DFT results

DFT-r2SCAN gives V2FePt (P4/mmm) a volume of 13.7 Å3/atom.
DFT-r2SCAN gives Ca₄Rh₂Zn₃ (C2/m, No. 12) a volume of 23.3 Å3/atom.
DFT-r2SCAN gives KLi2BN2 (I4/mmm) a volume of 11.7 Å3/atom.
r2SCAN+rVV10 gives NaLiPaTe₃ (Cmcm, No. 63) a volume of 30.8 Å3/atom.
r2SCAN+rVV10 predicts that CaMg₅Cl₁₂ (C2/m, No. 12) has a volume of 23.0 Å3/atom.
DFT-r2SCAN predicts that Mn₂FeIrP₂ (Pmc2₁, No. 26) has a volume of 12.9 Å3/atom.
DFT-r2SCAN predicts that CeNiZn₂ (Cmcm, No. 63) has a volume of 17.4 Å3/atom.
r2SCAN+rVV10 predicts that C₇H₄OCl₂ (P2₁, No. 4) has a volume of 12.1 Å3/atom. Measurements on it find a volume of 12.56 Å³/atom (120 K, diffraction).
DFT-r2SCAN predicts that Pd₈InAl₂ (C2/m, No. 12) has a volume of 15.1 Å3/atom.
r2SCAN+U+rVV10 predicts that K₃Cu₂NiBr₉ (C2/m, No. 12) has a volume of 26.9 Å3/atom.
r2SCAN+rVV10 gives Sn(SH)I (C2/m) a volume of 25.4 Å3/atom.
r2SCAN+rVV10 predicts that K3U3GeS8 (R-3m) has a volume of 27.4 Å3/atom.
DFT-r2SCAN gives La₂RuCu (Amm2, No. 38) a volume of 23.8 Å3/atom.
DFT-r2SCAN predicts that LaScTcO6 (C2) has a volume of 13.4 Å3/atom.
DFT-r2SCAN predicts that Cs₂NaPO₄ (P2₁/m, No. 11) has a volume of 18.1 Å3/atom.
DFT-r2SCAN predicts that Ca3Au3Al8 (C2/m) has a volume of 19.4 Å3/atom.
r2SCAN+rVV10 predicts that K₂BaHgCl₆ (R3, No. 146) has a volume of 31.9 Å3/atom.
DFT-r2SCAN predicts that Ni5SbAs (P4/mmm) has a volume of 12.8 Å3/atom.
DFT-r2SCAN predicts that AcB2O4I (P-1) has a volume of 16.2 Å3/atom.
DFT-r2SCAN predicts that Mg₂Pd₃Zn₂ (Cmmm, No. 65) has a volume of 15.5 Å3/atom.
DFT-r2SCAN predicts that WGe₂ (I4/mmm, No. 139) has a volume of 15.1 Å3/atom.
r2SCAN+U predicts that CrIrF₆ (R3̄, No. 148) has a volume of 11.8 Å3/atom.
DFT-r2SCAN predicts that Sc₂Ni₃P₄ (P4̄m2, No. 115) has a volume of 13.9 Å3/atom.
DFT-r2SCAN gives SrAu₂GaSn (P4/nmm, No. 129) a volume of 23.2 Å3/atom.